Calculated properties

Hf2TaRu in P4/mmm, (110) surface, 9.1 Å film by hybrid DFT (HSE06) → calculated energy gap 0.00 eV
Ta8Pd in I4/mmm by AM05 → calculated energy gap 0.00 eV
IRhSe in No. 11, free-standing 2D crystal, 1-layer slab by HSE06+D3 → calculated energy gap 1.93 eV
AuCo3Sn2, (10-10) slab, thickness: approx. 11 Å, indexing: ordered cell by hybrid DFT (HSE06) → calculated energy gap 0.00 eV
Hf2NiPdTi2 in No. 31 by AM05 → calculated energy gap 0.00 eV
CaGa2Ni2, (100) slab, roughly 8 Å in thickness, outermost Ca sites occupied by Li by DFT (PBEsol) → calculated energy gap 0.00 eV
Be4SbAsN6 in Cm by v2-sregTM → calculated energy gap 2.76 eV
InScSe2 in No. 160, (11-20) facet, 3.8 Å thin film by hybrid DFT (HSE06) → calculated energy gap 2.66 eV
AsBa2GaP in No. 59, (100) facet, 4.3 Å thin film by DFT (r2SCAN) → calculated energy gap 0.00 eV
FePd5, (010) slab, roughly 11 Å in thickness, outermost Pd sites occupied by Ni by hybrid DFT (HSE06) → calculated energy gap 0.00 eV
AlAs3In2 in No. 5, (100) facet, 6.3 Å thin film by DFT (PBEsol) → calculated energy gap 0.29 eV
F4Pd in No. 64 by MS1 → calculated energy gap 0.00 eV
half-Heusler NiSbSc, (110) facet, 8.5 Å thin film by DFT (r2SCAN) → calculated energy gap 0.18 eV [lab value: bulk NiSbSc (F-43m): band gap 0.38 eV (Arrhenius fit of resistivity)]
Ag2Cr2Se6Ti in No. 162, (10-10) facet, 10.8 Å thin film by hybrid DFT (HSE06) → calculated energy gap 0.76 eV
Cl4Cs2I2Nb in No. 139, (100) facet, 11.6 Å thin film by hybrid DFT (HSE06) → calculated energy gap 0.00 eV
Ba3O7Ti2 in No. 139 by hybrid DFT (HSE06) → calculated energy gap 3.41 eV
FeSc2Si2 in No. 12, (010) facet, 5.9 Å thin film by hybrid DFT (HSE06) → calculated energy gap 0.00 eV
CCuNb2S2 in No. 156 by PBEsol+DMFT → calculated energy gap 0.00 eV
WMo6 in I4/mmm, (001) surface, 11.0 Å film by DFT (r2SCAN) → calculated energy gap 0.00 eV
PdNi2Ge2 in Pm, (010) surface, 9.2 Å film by BLYP → calculated energy gap 0.00 eV
Cd3Hg3Mg4S2Se8 in No. 6 by mBJ → calculated energy gap 1.50 eV
Ag4Al5 in No. 2, (100) facet, 4.0 Å thin film by HSE12 → calculated energy gap 0.00 eV
Mg3AuAg2, (101) film, about 9 Å thick ({310} on the underlying cubic axes), with Cd for the outermost Ag by hybrid DFT (HSE06) → calculated energy gap 0.00 eV
AsCaMg2Sb in No. 156, (11-20) facet, 9.0 Å thin film by hybrid DFT (HSE06) → calculated energy gap 1.74 eV